How well do first-principles methods describe KC6HO4Cl2·2H2O (P21/c)?

Volume: calculated: r²SCAN+rVV10 11.4 Å³/atom | experiment: 12.23 Å³/atom (293 K, diffraction); 11.90 Å³/atom (100 K, diffraction)